Q: What does GGA-PBEsol give for Na3As-type Li3P (-1% biaxial strain parallel to (0001)) (remark: doubtful)?
A: The average κ_L at room temperature is 3.694 W/m·K, the lattice thermal conductivity perpendicular to the c axis at room temperature is 3.799 W/m·K, the c-axis component of the lattice thermal conductivity tensor at room temperature is 3.483 W/m·K and the mean κ_lat of the monoisotopic crystal at room temperature is 3.715 W/m·K.

Q: What does GGA-PBEsol give for zinc-blende ZnSe (under uniaxial strain of -2.4% in the [001] direction)?
A: The strain energy per atom is 2.088 meV per atom and the applied uniaxial stress (σ > 0 for tension) is -1.122 GPa.

Task: estimate the PET-OMAD-S (machine-learned potential) result for rock-salt SrSe (space group Fm-3m, #225).
Answer: V/N 29.7 A^3/atom
Experimentally, it has a volume of 30.23 Å³/atom (diffraction).

Task: estimate the GGA-PBEsol result for LiZnN (space group F-43m, #216) (remark: without LO-TO splitting).
Answer: maximum zone-center phonon frequency (no LO-TO splitting) 480 cm-1

Task: estimate the GGA-PBE result for RuCuAl2 (space group P4/mmm, #123).
Answer: heat of formation -0.50 eV atom⁻¹

Q: What does GGA-PBE give for ZrMoGe2 (space group R-3m, #166)?
A: The density of electronic states g(E) within roughly 0.2 eV on either side of the Fermi level is 0.707 states/eV per atom and the avg. Fermi velocity v_F is 2.963 10⁵ m/s.

Task: estimate the GGA-PBEsol result for NaCl-type KI.
Answer: Poisson's ratio (Voigt–Reuss–Hill average) 0.285, polycrystalline longitudinal elastic wave velocity v_l 2.524 km/s, polycrystalline shear wave velocity 1.384 km/s and θ_D from the mean sound velocity 131.0 K
Measurements on it find a Poisson's ratio of 0.3, a longitudinal speed of sound of 2.498 km/s (rock salt, single crystal, 300 K, Hill average of single-crystal constants, ultrasonic pulse), a transverse speed of sound of 1.387 km/s (rock salt, single crystal, 298 K, Hill average of single-crystal constants, ultrasonic pulse) and a Debye temperature of 132 K (rocksalt, calorimetric, low-temperature limit).

Task: estimate the PET-OMAD-S (machine-learned potential) result for Rh (space group Fm-3m, #225) (at a pressure of 20 GPa).
Answer: incompressibility 400 GPa
In the lab, Rh (Fm-3m) at ambient pressure shows a bulk modulus of 266.5 GPa (300 K).

Q: What does r²SCAN give for B2NAs (space group P-4m2, #115) (under uniaxial strain of +3% in the [110] direction)?
A: The average transverse strain is -0.516 %.

Q: What does GGA-PBE give for CsCl-type RuSi (remark: without LO-TO splitting)?
A: The maximum zone-center phonon frequency (no LO-TO splitting) is 220 cm-1.

Q: What does PET-OMAD-S (machine-learned potential) give for PtCu3 (space group Pm-3m, #221) (at a pressure of 4.5 GPa)?
A: The V/N is 12.0 A^3/atom.

Task: estimate the MACE-MPA-0 (machine-learned potential) result for CsCl-type TiRu (ε_biax = +1% in the (001) plane, all other strains zero).
Answer: min. optical phonon freq. at Γ (imag. as negative) 197.6 cm-1

Task: estimate the PET-OMAD-S (machine-learned potential) result for ordered Ta0.5Nb0.5Ir3 (space group Fm-3m, #225).
Answer: incompressibility 314 GPa

Q: What does r²SCAN give for GaBAs2 (space group R3m, #160) (ε_biax = -2.25% in the (0001) plane, all other strains zero)?
A: The mean nearest-neighbor separation is 2.155 Å, the minimum distance from As to its nearest neighbors is 2.059 Å and the maximum distance from As to its first-shell neighbors is 2.416 Å.

Q: What does GGA-PBEsol give for AlB2N3 (space group I-4m2, #119) (+1.6% biaxial strain parallel to (001))?
A: The electron band mass is 0.39 mₑ.

Q: What does GW (G0W0@PBE) give for zinc-blende AlAs (space group F-43m) (+0.8% biaxial strain in the (111) plane)?
A: The computed minimum direct band gap is 2.759 eV.
Measurements on unstrained AlAs (zincblende, F-43m) find a smallest direct gap of 3.1 eV (low temperature).

Q: What does GLLB-SC give for Tl2SiF6 (space group Fm-3m, #225)?
A: The electron band mass is 0.59 mₑ.

Task: estimate the PW91 result for diamond-cubic Ge (space group Fd-3m, #227) (ε_biax = +1.5% in the (001) plane, all other strains zero).
Answer: strain energy per atom 4.382 meV per atom and avg. in-plane stress (+ = tension) 1.953 GPa

Q: What does GGA-PBEsol give for CuAu-ordered Ga2PAs (space group P-4m2) (-2% biaxial strain in the (001) plane)?
A: The V/N is 20.8 A^3/atom.

Q: What does MACE-MPA-0 (machine-learned potential) give for Ti2HfCN2 (space group I4/mmm, #139)?
A: The heat of formation is -1.49 eV atom⁻¹.

Task: estimate the PET-OMAD-S (machine-learned potential) result for PtCu2Al (space group Fm-3m, #225).
Answer: min. optical phonon freq. at Γ (imag. as negative) 165.4 cm-1

Q: What does GGA-PBEsol give for AlWC2 (space group P-6m2, #187)?
A: The density ρ is 8.518 g/cm³, the mean nearest-neighbor separation is 2.022 Å, the unit-cell parameter a is 3.502 Å, the c is 4.310 Å and the mean distance d_avg of the 4 nearest atoms from the W site is 2.055 Å.

Task: estimate the GGA-PBEsol result for VTaCN (space group P-6m2).
Answer: incompressibility 276 GPa

Q: What does GGA-PBEsol give for rutile SnO2 (space group P42/mnm, #136) (at a pressure of 6 GPa)?
A: The elastic stiffness c13 is 168.8 GPa, the elastic stiffness c33 is 437.6 GPa, the elastic stiffness c44 is 93.40 GPa and the Poisson's ratio (Voigt–Reuss–Hill average) is 0.328.
In experiments on SnO2 (P42/mnm) at ambient pressure, the C13 is 156 GPa (single crystal, ultrasonic pulse superposition) and the C44 is 103.1 GPa (single crystal, 300 K). In experiments on SnO2 (cassiterite (rutile structure), P42/mnm) at ambient pressure, the C33 is 449.6 GPa (298 K). In experiments on SnO2 (rutile, P42/mnm) at ambient pressure, the Poisson's ratio is 0.294 (298 K, Hill average from single-crystal constants, ultrasonic pulse).

Q: What does MS2 give for fluorite CdF2 (space group Fm-3m) (+1.6% biaxial strain in the (001) plane)?
A: The V/N is 13.4 A^3/atom.
In the lab, unstrained CdF2 (Fm-3m) shows a volume of 13.03 Å³/atom (diffraction).

Task: estimate the PW91 result for ScAl2N3 (space group I-4m2, #119).
Answer: electron band mass 0.47 mₑ

Task: estimate the PET-OMAD-S (machine-learned potential) result for Sc2AlN3 (space group I4/mmm, #139) (under uniaxial strain of +4.5% in the [001] direction).
Answer: V/N 10.6 A^3/atom

Q: What does GGA-PBEsol give for Zr (space group Fm-3m)?
A: The V/N is 22.3 A^3/atom.
Measurements on Zr (Im-3m) find a volume of 23.72 Å³/atom (diffraction).

Q: What does revPBE give for cubic BP (under uniaxial strain of -2% in the [111] direction)?
A: The strain energy per atom is 6.072 meV per atom and the applied uniaxial stress (σ > 0 for tension) is -8.351 GPa.

Task: estimate the GGA-PBEsol result for α-Ti (space group P63/mmc).
Answer: density ρ 4.752 g/cm³, mean nearest-neighbor separation 2.841 Å, unit-cell parameter a 2.901 Å, c 4.590 Å and mean distance d_avg of the 12 nearest atoms from the Ti site 2.871 Å
As measured, it has a density of 4.5 g/cm³ (298 K) and a = 2.95, c = 4.683 Å (α, hcp).

Task: estimate the r²SCAN+rVV10 result for rock-salt KBr.
Answer: computed band-gap energy 5.05 eV
Experimentally, it has a band gap of 7.4 eV.

Q: What does GGA-PBE give for hcp Mg (+4.5% biaxial strain parallel to (10-10))?
A: The min. optical phonon freq. at Γ (imag. as negative) is 114.0 cm-1.